{"formula": "Mn3Ga4", "sg": "C2/m", "xc": "r2SCAN", "G [GPa]": 39, "E [GPa]": 100}
{"formula": "IrLa₂O₆", "sg": "P2₁2₁2₁", "xc": "r2SCAN", "V/N [Å^3/atom]": 14.7}
{"formula": "rock-salt lutetium monoselenide", "sg": "Fm3̄m", "xc": "r2SCAN", "V/N [Å^3/atom]": 22.2, "experimental value": "volume 21.67 Å³/atom (diffraction)"}
{"formula": "Co₆MoTa", "sg": "P6̄m2", "xc": "r2SCAN", "incompressibility [GPa]": 220}